Simulation summary

At the LAK level, MnSeSN3Cl2 (space group P-1) (remark: doubtful: it includes the strain energy of another functional's geometry) shows a formation enthalpy of -0.10 eV atom⁻¹.
According to HSE03, Ba2Sr4N3H3 (space group C2/m) has a mean atomic volume of 20.7 Å3/atom.
According to r2SCAN, the Nb-Mo-Rh compound Nb6MoRh (space group Pmmm) has a mean atomic volume of 17.1 Å3/atom.
According to r2SCAN, Pt2Te (space group P63/mmc) has a B0 of 162 GPa.
In the lab, CrPt3 (Pm-3m) shows an ordered moment of 2.88 μB (for Cr, polarized neutron diffraction). According to OFR2, the Cr-Pt compound CrPt3 (space group P63/mmc) (up-up-down-down spin configuration) has a largest atomic spin magnetic moment of 2.926 μ_B and an energy relative to the ferromagnetically initialized state of -34.88 meV per Cr atom.
According to HSE06, WCrSi4C6 (space group P3m1) (+2.4% biaxial strain in the (0001) plane, other dimensions held) has a computed energy gap of 0.00 eV.
According to MS-B86bl, the Hf-Mn-Cu compound Hf4MnCu (space group P4/mmm) has a mean density of states in a window of roughly ±0.2 eV centred on EF of 0.944 states/eV per atom and a largest atomic spin magnetic moment of 0.000 μ_B.
At the HSE06 level, Zr7Te (zirconium telluride) (space group Fm-3m) (remark: doubtful: it includes the strain energy of another functional's geometry) shows a formation enthalpy of -0.17 eV atom⁻¹.
According to PBEsol, Pb2HfNbSe6 (space group P4/mmm) has a power reflection coefficient at 589 nm of 47.87 %, a n at 589 nm of 2.942, an extinction coefficient at 589 nm of 2.653, a n at 193 nm of 1.384 and an extinction coefficient at 193 nm of 1.623.
According to PBEsol, MgHg3Se4 (magnesium mercury selenide) (space group Pc) (uniaxial strain ∥ [001]: -1%) has an E(ε) − E(0) of 0.319 meV/atom and an axial stress under uniaxial loading (tensile positive) of -0.366 GPa.
At the PBEsol level, the Sr-Pd-Al compound Sr2PdAl (space group R3m) shows a B0 of 24 GPa.
At the MACE-MPA-0 (machine-learned potential) level, the Co-Pd-Pt compound Co4PdPt3 (space group Cm) shows a mean atomic volume of 13.5 Å3/atom.
At the rev-vdW-DF2 level, TePCl (space group P3m1) shows an electron effective mass m* of 0.19 m_0.
According to PBEsol, the Co-Ga-Al compound Co6GaAl5 (space group Cmmm) has a mean atomic volume of 11.3 Å3/atom.
At the SevenNet-l3i5 (machine-learned potential) level, a sheet of AgF (-1% biaxial strain in its plane) shows an E(ε) − E(0) of 1.778 meV/atom and a mean in-plane stress (σxx + σyy)/2 (negative in compression) of -0.990 N/m.
According to r2SCAN, Cd3Zn5Se4Te4 (space group R3m) (uniaxial strain ∥ [0001]: -0.75%) has an E(ε) − E(0) of 0.431 meV/atom and an axial stress under uniaxial loading (tensile positive) of -0.589 GPa.